Calculated properties

AuCu3AgDy (R3m, no. 160) by r2SCAN (remark: doubtful: it includes the strain energy of another functional's geometry) → ΔE_f -0.30 eV/atom
NiIrRaSe6 (P-6m2, no. 187) by PBEsol → ΔE_f -0.45 eV/atom
Ir7V (P-6m2, no. 187) by HSE06 → calculated energy gap 0.00 eV
bcc Sn (Im-3m) by PBEsol → DOS within ~0.2 eV of E_F 0.572 states/eV per atom, average Fermi velocity 14.95 10⁵ m/s, total energy with respect to the diamond structure 2.88 meV per atom
TaMo3C2N2 (R-3m, no. 166) by PET-OMat-S (machine-learned potential) → bulk modulus B 318 GPa
YBiIn2O6 (P-6m2) by MGGAC → calculated minimum vertical band gap 2.706 eV
TbOF (Cmme, no. 67), in the unit cell of ErOF by PBEsol+U → calculated energy gap 2.51 eV
UAl2 (Fd-3m), +1% uniaxial strain along [001] by PBEsol → DOS within ~0.2 eV of E_F 1.790 states/eV per atom, spin polarization P close to the Fermi level 35.04 %, largest on-site spin moment 1.946 μ_B, E_strained − E_unstrained 1.159 meV per atom, uniaxial stress (tension positive) 1.957 GPa
Zn2Ir4TiHf (I-4m2, no. 119), (001)-plane biaxial strain: -1.6% by PBEsol → DOS within ~0.4 eV of E_F 0.349 states/eV per atom, E_strained − E_unstrained 3.235 meV per atom, mean in-plane stress (negative in compression) -1.760 GPa
Pt3MnY2Si4 (P-4m2, no. 115) by SevenNet-0 (machine-learned potential) → bulk modulus B 129 GPa
hexagonal-diamond Ge (P63/mmc) by PBEsol → mean atomic volume 22.8 Å3/atom; vs observed: Ge (Fd-3m): volume = 22.63 Å³/atom (298 K, diffraction)
PbPd7 (Fm-3m, no. 225) by BEEF-vdW → mean atomic volume 16.8 Å3/atom
ZrS2 (P6_3mc, no. 186), +1% biaxial strain in (0001), no Poisson relaxation by HSE06+D3 → nearest-neighbor distance averaged over all atoms 2.564 Å, shortest Zr nearest-neighbour distance 2.564 Å, longest Zr bond length in the first coordination shell 2.565 Å
AlIrZrCa (F-43m, no. 216) by MACE-MPA-0 (machine-learned potential) → mean atomic volume 18.3 Å3/atom
cassiterite (SnO2), (100)-plane biaxial strain: -2.25% by HSEsol → calculated energy gap 3.08 eV; vs observed: SnO2 (P42/mnm): band gap = 3.6 eV (n-type)
AgCu2Ga (P4/mmm, no. 123) by OFR2 → DOS within ~0.2 eV of E_F 0.281 states/eV per atom, average Fermi velocity 10.52 10⁵ m/s
Ag5Co (Cmmm, no. 65) by LDA (remark: not the ground state) → DOS within ~0.2 eV of E_F 1.117 states/eV per atom, spin polarization P close to the Fermi level -76.15 %, largest on-site spin moment 1.642 μ_B
Ni4Fe3Hf2 (C2/m, no. 12) by PET-OMat-S (machine-learned potential) (remark: without LO-TO splitting) → top zone-centre optical mode 348 cm-1
ScHgIn2 (P4/mmm) by MACE-MPA-0 (machine-learned potential) → wavenumber of the lowest-lying optical phonon at the Brillouin zone centre (negative if imaginary) 53.88 cm-1
SnRaCl6 (R-3, no. 148) by HSE06 → mean atomic volume 28.3 Å3/atom
TeAs2 (P-3m1, no. 164), +1.5% axial strain in the [1-100] direction by r2SCAN+D3(BJ) → E_strained − E_unstrained 1.219 meV per atom, uniaxial stress (tension positive) 1.129 GPa
Cu2CoLa6Ba3 (P-31m, no. 162), ordered, space group P-31m, 33% unlike pairs by HSEsol → calculated energy gap 0.00 eV
FePdNi (Amm2) by PBEsol → ΔE_f -0.03 eV/atom
K2PdHg2Cl8 (C2/m) by DD-r2SCANH → calculated energy gap 4.53 eV